Computed values

Compound; Space group; System; experiment; Theory; Result
Mg2PdPt4Zn3; Pmmm; -; -; PBEsol; "density 13.03 g/cm³; states at Fermi level 0.20 per eV per atom"
NbO2F; No. 187; -; -; PBEsol; magnetic moment 0.00 μB/atom
NaBeP; No. 129; -; -; r²SCAN+rVV10; "change of the mean refractive index with pressure -0.51 10⁻³ per GPa; largest stress-optic coefficient 23.01 per TPa; largest acousto-optic figure of merit for longitudinal sound 8.57 10⁻¹⁵ s³/kg; largest Brillouin figure n⁷p²/ρv 568 10⁻⁹ m² s/kg"
YbGa; No. 221; -; -; phonons alone in PBEsol, at 300 K; mean free path of electrons at 300 K 6.2 nm
Sr2ThS3; No. 164; -; -; PBEsol; "density 5.63 g/cm³; states at Fermi level 0.34 per eV per atom"
Cu2MoSe4; No. 121; -; -; r²SCAN+rVV10 with independent particles and HSE06's gap; "electronic permittivity by independent particles 9.15; spread of the onset of absorption between polarisations 0.28 eV; absorption coefficient at 589 nm 4.64 per μm"
CaBC7; No. 187; wavelength: 633, thickness: 10; -; PBEsol, from the optical spectrum; plasma energy of the free electrons 3.97 eV
Li4Si; I4/mmm; -; -; PBE; magnetic moment 0.00 μB/atom
RbTaO2(OH)2; Ama2; -; -; r2SCAN; "density 5.07 g/cm³; energy above competing phases 51 meV/atom; cohesive energy 5.22 eV/atom"
BaPt; No. 221; -; -; r2SCAN; formation energy -0.78 eV/atom
La2SiO4Se; Pbcm; -; -; HSE06; static dielectric constant 24.9
AgCdSb; No. 216; -; -; r²SCAN+rVV10; volume 23.7 Å³/atom
KPt(CN)3; No. 5; -; -; r2SCAN; formation energy -0.12 eV/atom
rhombohedral BaCeO3; -; -; BaCeO3 (perovskite type, Pnma): density = 6.355 g/cm³ (X-ray cell volume); r2SCAN; "density 6.30 g/cm³; energy above competing phases -36 meV/atom; cohesive energy 6.33 eV/atom"
TlPO3; No. 114; -; -; r2SCAN; electronic permittivity 3.41
Cs2Te2; No. 71; -; -; r²SCAN+rVV10; formation energy -1.03 eV/atom
NaAgO2; C2/m; -; -; HSE06; formation energy -0.55 eV/atom
Ta3SbS4Cl2; No. 12; -; -; optB86b-vdW; volume 20.6 Å³/atom
Sr2Pt2SiP; No. 187; -; -; r2SCAN; "density 7.62 g/cm³; energy above competing phases 74 meV/atom; cohesive energy 4.94 eV/atom; states at Fermi level 0.60 per eV per atom"
Mg2ZnAs2; No. 156; -; -; HSE06; "calculated least direct gap 1.33 eV; density 4.34 g/cm³; energy above competing phases 6 meV/atom"
K5AgBi2; No. 166; -; -; r²SCAN+rVV10; "density-of-states mass of the electrons 0.16 mₑ; electron mass in the lightest direction 0.14 mₑ; electron mass in the heaviest direction 0.18 mₑ; electrons' distance to the next band at their edge 1.99 eV; density-of-states mass of the holes 5.94 mₑ; hole mass in the lightest direction 1.56 mₑ"
Na2O2; Cmce; -; -; r²SCAN+rVV10; "lowest optical vibration at Γ 138 cm⁻¹; highest vibration at Γ, with the longitudinal shift 863 cm⁻¹"
NaSrNi2N2; No. 123; -; -; r2SCAN; formation energy -0.34 eV/atom
mackinawite (FeS); No. 129; -; volume = 16.98 Å³/atom (diffraction); r2SCAN; volume 19.5 Å³/atom